DFT results

DFT (r2SCAN) predicts that LiZr2N3 (R3m) has a cell volume per atom of 12.4 Å³/atom. r²SCAN+rVV10 gives La12PdBi6Se5 (C2/m) a ΔH_f of -1.62 eV per atom. r²SCAN+U predicts that CuNiO2 (I41/amd) has a crystallographic density D_x of 6.82 g/cm^3 and an energy relative to the most stable decomposition products of 74 meV/atom. DFT (r2SCAN) gives ScCuSn (F-43m) an average vacancy-set energy of 2.01 eV. When Bi2O3 (P-421c) is measured, the volume is 16.88 Å³/atom (diffraction). r²SCAN+D4 predicts that bismuth oxide (Bi2O3) (Pnma) has a cell volume per atom of 17.7 Å³/atom. DFT (r2SCAN) predicts that NbMoSb (P4/nmm) has a ΔH_f of -0.06 eV per atom. DFT (r2SCAN) predicts that CoPt4 (I4/mmm) has a bulk modulus B of 254 GPa. r²SCAN+rVV10 predicts that CsBi2CuSe4 (Cmc21) has a cell volume per atom of 29.0 Å³/atom. r²SCAN+U+rVV10 predicts that the (001) surface of orthorhombic LaFeO3 (Pnma) has a γ_surf of 1.50 J m⁻². DFT (r2SCAN) gives the (001) surface of Ba5Pt2Ga2O5 (P4/nmm) a γ_surf of 0.44 J m⁻². RPBE gives the (10-14) facet of CaTaN2 (R-3m) a RPBE adsorption energy of N of 0.96 eV. DFT (r2SCAN) gives the (320) facet of NaCu5As2S8 (Pm) (remark: may be polar) a γ_surf of 0.28 J m⁻². r²SCAN+rVV10 gives the (0001) facet of Ca3AuI5 (P-3m1) a VBM depth below vacuum of 5.63 eV. hybrid DFT (HSE06) gives MgAl2ZrN4 (R-3m) a theoretical E_gap of 2.72 eV. DFT (r2SCAN) predicts that Ti3TaSiB7 (Cmcm) has a bulk modulus B of 257 GPa. HSE06, as a correction to r²SCAN+rVV10 gives the (010) surface of CdZnGe2N4 (Pc) (against: water) (remark: about 0.4 eV more on a face of like energy) an IP_HSE06 of 6.25 eV and a HSE06 electron affinity of 3.36 eV. DFT (r2SCAN) gives KRh3O6 (P63/m) a ΔH_f of -1.08 eV per atom. G₀W₀@r²SCAN predicts that Zr3GeO8 (I-42m) (start: r²SCAN) has a min. E_g^dir (G0W0, r2SCAN start) of 6.35 eV and a difference between the direct and fundamental band gaps (G0W0 from r2SCAN) of 0.21 eV. DFT (r2SCAN) predicts that the (010) surface of Sr2Pt8As (Amm2) has a γ_surf of 1.33 J m⁻². HSE06+D3 predicts that CsGaBr3 (Fm-3m) has a cell volume per atom of 32.4 Å³/atom. vdW-DF-cx predicts that LaBi7S16 (Cm) (spin-restricted) has a ΔH_f of -0.53 eV per atom. hybrid DFT (HSE06) predicts that Lu2SeS2 (Pbcn) has a theoretical minimum direct band gap of 2.80 eV and a theoretical band gap with SOC of 2.60 eV. DFT-PBEsol gives TaNiB (Cmcm) a bulk modulus B of 276 GPa. an estimate of Ce³⁺'s light (PBEsol ΔSCF and a learned potential's force constants) gives Sr4CaMgAl4N8 (C2) an estimated ΔE_Stokes(Ce³⁺) of 0.25 eV and an estimated spectral width of each of the two luminescence bands of trivalent cerium at room temperature of 209 meV.